{"formula": "orthorhombic SiS2", "sg": "Ibam", "xc": "r2SCAN+rVV10", "hole effective mass (harmonic mean over directions) [m_0]": 1.541}
{"formula": "RuPtIr2Co2", "sg": "Pm", "case": "1 + 1 superlattice", "xc": "DFT (LDA)", "enthalpy of formation [eV/atom]": 0.1}
{"formula": "WSTe", "case": "two-dimensional (2D) nanosheet, double layer, interlayer rotation 180°, S at the W top site", "xc": "PBE+D3(BJ)", "a-axis lattice constant [angstrom]": 3.324, "avg. NN distance rNN [angstrom]": 2.525, "geometric thickness (center to center of the outermost atoms) [angstrom]": 9.892, "vertical separation of the two layer centers [angstrom]": 6.481}
{"formula": "PtNiSe2 (platinum nickel selenide)", "case": "two-dimensional (2D) nanosheet, parallel-stacked bilayer, Se on top of Ni", "xc": "DFT (LDA)", "calculated Eg [eV]": 0.0}
{"formula": "zirconium monochloride", "case": "two-dimensional (2D) nanosheet, 180°-twisted bilayer, Cl-on-Cl stacking", "xc": "PBE+D3(BJ)", "a-axis lattice constant [angstrom]": 3.395, "avg. NN distance rNN [angstrom]": 2.623, "geometric thickness (center to center of the outermost atoms) [angstrom]": 15.18, "vertical separation of the two layer centers [angstrom]": 9.319}
{"formula": "Pb2Sn2Se2TeS", "sg": "P4/mmm", "case": "1 + 1 superlattice", "xc": "SevenNet-l3i5 (machine-learned potential)", "enthalpy of formation [eV/atom]": -0.4}
{"formula": "Hf2SiGeO8", "sg": "I-4", "xc": "HSE06@PBE", "calculated Eg [eV]": 6.6}
{"formula": "Ag2O", "sg": "Fm-3m", "lab value": "Ag2O (Pn-3m): volume 17.98 Å³/atom (diffraction)", "xc": "DFT (r2SCAN)", "cell volume per atom [A^3/atom]": 15}
{"formula": "WSeTe", "case": "sheet, two layers, parallel, Te over a hollow", "xc": "DFT (r2SCAN)", "remark": "doubtful", "E_vac − E_CBM [eV]": 4.5}
{"formula": "PdRuNi2Ge2Si2", "sg": "Pm", "case": "2 + 2 superlattice", "xc": "DFT (LDA)", "D(E) averaged from about 0.4 eV below to about 0.4 eV above EF [states/eV per atom]": 0.271}
{"formula": "cadmium(II) bromide", "case": "two-dimensional (2D) nanosheet, 180°-twisted bilayer, Br-on-Br stacking", "xc": "r2SCAN+D3(BJ)", "E_vac − E_CBM [eV]": 3.8}
{"formula": "ScVSiGe", "sg": "Pm", "case": "(1,1) superlattice", "xc": "DFT (LDA)", "D(E) averaged from about 0.4 eV below to about 0.4 eV above EF [states/eV per atom]": 0.614}
{"formula": "RuOs", "sg": "P-6m2", "case": "3 + 3 superlattice", "xc": "DFT (PBEsol)", "D(E) averaged from about 0.4 eV below to about 0.4 eV above EF [states/eV per atom]": 0.715, "orientationally averaged unscreened plasma frequency [eV]": 8.418, "bare in-plane plasma frequency ωp,ab [eV]": 8.207, "ħω_p,c [eV]": 8.825, "direction-averaged ρλ [10⁻¹⁶ Ω m²]": 5.130, "product of resistivity and electron mean free path in the ab plane [10⁻¹⁶ Ω m²]": 5.552}
{"formula": "nickel(II) bromide", "case": "two-dimensional (2D) nanosheet, parallel-stacked bilayer, Br on top of Ni", "xc": "PBE+D3(BJ)", "maximum local spin moment [Bohr magnetons]": 1.369, "bilayer binding energy [J/m²]": 0.241}
{"formula": "PdPtAu2 intermetallic", "sg": "P-6m2", "case": "(1,1) superlattice", "xc": "DFT (PBEsol)", "enthalpy of formation [eV/atom]": 0.0}
{"formula": "Al3PAs2", "sg": "Imm2", "xc": "DFT (PBEsol)", "cell volume per atom [A^3/atom]": 22}
{"formula": "In2GaSe4", "case": "sheet", "xc": "rev-vdW-DF2", "remark": "doubtful: it includes the strain energy of another functional's geometry", "enthalpy of formation [eV/atom]": -0.4}
{"formula": "yttrium tantalate", "sg": "P21", "lab value": "YTaO4 (P2/c): volume 12.21 Å³/atom (diffraction)", "xc": "DFT (PBE)", "cell volume per atom [A^3/atom]": 12}
{"formula": "NbMoTiVSi4", "sg": "Pmm2", "case": "(2,2) superlattice", "xc": "DFT (PBE)", "remark": "doubtful: it includes the strain energy of another functional's geometry", "enthalpy of formation [eV/atom]": -0.3}
{"formula": "HfSTe", "case": "two-dimensional (2D) nanosheet, parallel-stacked bilayer, Te on top of Hf", "xc": "DFT (PBE)", "D(E) averaged from about 0.2 eV below to about 0.2 eV above EF [states/eV per atom]": 0.165}
{"formula": "K2La2BiSb (potassium lanthanum bismuth antimonide)", "sg": "Pmm2", "case": "(2,2) superlattice", "xc": "MACE-MPA-0 (machine-learned potential)", "bulk modulus B0 [GPa]": 31}
{"formula": "GeZrO4", "sg": "Pc", "xc": "DFT (PBE)", "remark": "doubtful", "hole effective mass (harmonic mean over directions) [m_0]": 3.193}
{"formula": "CdZn3SeSTe2", "sg": "P3m1", "case": "(1,1) superlattice", "xc": "DFT (r2SCAN)", "cell volume per atom [A^3/atom]": 26}
{"formula": "NbWMo6", "sg": "Pmmm", "case": "2 + 2 superlattice", "xc": "DFT (PBE)", "cell volume per atom [A^3/atom]": 16}
{"formula": "TaVCo6", "sg": "Cmme", "case": "2 + 2 superlattice", "xc": "MACE-MPA-0 (machine-learned potential)", "enthalpy of formation [eV/atom]": -0.1}
{"formula": "smithsonite (zinc carbonate)", "sg": "R-3c", "xc": "r2SCAN+D4", "calculated Eg [eV]": 4.3}
{"formula": "CuRh", "sg": "R-3m", "case": "1 + 1 superlattice", "xc": "WC", "orientationally averaged unscreened plasma frequency [eV]": 7.042, "bare in-plane plasma frequency ωp,ab [eV]": 7.509, "ħω_p,c [eV]": 6.001, "direction-averaged ρλ [10⁻¹⁶ Ω m²]": 4.981, "product of resistivity and electron mean free path in the ab plane [10⁻¹⁶ Ω m²]": 4.806, "ρ × λ parallel to the c axis [10⁻¹⁶ Ω m²]": 5.374}
{"formula": "WMoSe2S2", "sg": "P3m1", "case": "(2,2) superlattice", "xc": "SevenNet-0+D3(BJ) (machine-learned potential)", "cell volume per atom [A^3/atom]": 19}
{"formula": "GaAlAsP", "sg": "R3m", "case": "(2,2) superlattice", "xc": "DFT (PBE)", "calculated Eg [eV]": 1.2}
{"formula": "ferrous bromide", "case": "two-dimensional (2D) nanosheet, parallel bilayer, Br-on-Br stacking", "xc": "r2SCAN+rVV10", "work function Φ [eV]": 5.3}
{"formula": "Hf2Zr2CN3", "sg": "C2/m", "case": "(2,2) superlattice", "xc": "DFT (r2SCAN)", "D(E) averaged from about 0.4 eV below to about 0.4 eV above EF [states/eV per atom]": 0.268}
{"formula": "TaCo2Al", "sg": "P4/mmm", "xc": "DFT (r2SCAN)", "D(E) averaged from about 0.4 eV below to about 0.4 eV above EF [states/eV per atom]": 0.708}